Simulation summary

Calculations on delafossite PdCoO2 [R-3m] (+0.5% uniaxial strain along [0001]) with PET-OMat-S (machine-learned potential) yield a strain energy of 0.365 meV atom⁻¹ and an axial stress under uniaxial loading (tensile positive) of 2.247 GPa. With WC, we obtain for GeHf2SiSb2 [P-4m2] a V/N of 20.2 Å³/atom. With DFT (LDA), we obtain for As1 In1 N1 Sb1 [R3m] (in the InGaNAs lattice) an electronic density of states near the Fermi level (within about 0.2 eV) of 0.342 states/eV per atom. With MACE-MPA-0 (machine-learned potential), we obtain for Mg2RuAl [P63/mmc] a V/N of 18.0 Å³/atom. Calculations on La2Rh2AlSi [P4mm] (on the lattice of La2Co2AlSi) with DFT (r2SCAN) yield a lowest ω_opt(Γ) (< 0 if imaginary) of 95.52 cm^-1. Calculations on Al1 Ga2 Sb1 Te3 [Cm] (in the Ga2AlAsTe3 lattice) with PET-OMAD-S (machine-learned potential) yield a lowest ω_opt(Γ) (< 0 if imaginary) of 28.06 cm^-1. Calculations on H2 I5 In1 [P1] with HSE06+D3(BJ) yield a computed E_g^dir of 3.288 eV. With rev-vdW-DF2, we obtain for Sb2 Se2 Te1 [R-3m] (at 3 gigapascals) (remark: without LO-TO splitting) a highest-frequency Γ mode without LO–TO splitting of 196 cm^-1. With PET-MAD-S 1.6+D3(BJ) (machine-learned potential), we obtain for Ge1 K1 P1 [P3m1] a Voigt–Reuss–Hill shear modulus of 28.82 GPa, an isotropic Young's modulus in the Voigt–Reuss–Hill (VRH) scheme of 70.39 GPa, a second-order elastic constant C11 of 88.36 GPa, a second-order elastic constant C12 of 19.35 GPa, a second-order elastic constant C13 of 23.76 GPa and a second-order elastic constant C33 of 69.81 GPa. Calculations on Al2 N1 P1 [Pmc21] with hybrid DFT (HSE06) yield a computed band gap of 1.39 eV. Calculations on ordered HfSn0.5Si0.5O4 [Cmm2] with MACE-MPA-0 (machine-learned potential) yield a bulk modulus B_0 of 205 GPa. With DFT-PBEsol, we obtain for Ca2VAsO7 [Cm] (+1% uniaxial strain along [100], other dimensions held) (remark: without LO-TO splitting) a highest-frequency Γ mode without LO–TO splitting of 907 cm^-1. Calculations on LaY4Au [P4/mmm] with DFT (r2SCAN) yield a ρλ along the c-axis of 14.47 10⁻¹⁶ Ω m². Calculations on Cd2 Se7 Zn5 [R3m] with Stillinger-Weber (force field) yield a Voigt–Reuss–Hill shear modulus of 29.55 GPa, an isotropic Young's modulus in the Voigt–Reuss–Hill (VRH) scheme of 76.56 GPa, a second-order elastic constant C11 of 113.5 GPa, a second-order elastic constant C12 of 45.92 GPa, a second-order elastic constant C13 of 37.19 GPa and a second-order elastic constant C33 of 96.94 GPa. With TASK, we obtain for Cd2Zn3SSe4 [R3m] a reciprocal of the direction-averaged inverse hole effective mass of 0.471 m_e. With hybrid DFT (HSE06), we obtain for Mg1 Pt2 Sc3 [P4/mmm] a heat of formation of -0.98 eV/atom. Calculations on Mo4 Ta1 [I4/m] (+3.6% equibiaxial strain in (001), other strain components zero) with hybrid DFT (HSE06) yield an electronic density of states near the Fermi level (within about 0.2 eV) of 0.402 states/eV per atom, a strain energy of 77.97 meV atom⁻¹ and a mean in-plane stress (negative in compression) of 20.07 GPa. Calculations on Ir1 N2 Rh1 Sr2 [Pmmm] with PET-OMat-S (machine-learned potential) yield a bulk modulus B_0 of 103 GPa. With DFT-PBEsol, we obtain for ordered HgIn0.5Al0.5F2 [P1] a bulk modulus B_0 of 8 GPa. Calculations on S2 Se3 Sn6 Te1 [P2/m] with MACE-MPA-0 (machine-learned potential) yield a bulk modulus B_0 of 48 GPa. Calculations on Mg2Ru3In [Cmmm] with DFT (r2SCAN) yield a lowest ω_opt(Γ) (< 0 if imaginary) of -115.1 cm^-1. Calculations on MgY3O [Pm-3m] with DFT-PBEsol yield a lowest ω_opt(Γ) (< 0 if imaginary) of 128.5 cm^-1, an electron-phonon mass enhancement parameter λ of 0.286 and an electron mean free path (EMFP) at 300 K of 6.605 nm. With DFT-PBEsol, we obtain for B20 CoSi [P213] (+3% uniaxial strain along [111]) (remark: without LO-TO splitting) a highest-frequency Γ mode without LO–TO splitting of 434 cm^-1. Experiment gives unstrained CoSi (B20 cubic, P213) a highest zone-centre phonon of 423.4 cm⁻¹ (single crystal, 40 K, inelastic neutron scattering). Calculations on PbGe3O8 [Cmmm] with vdW-DF yield a computed E_g^dir of 0.229 eV.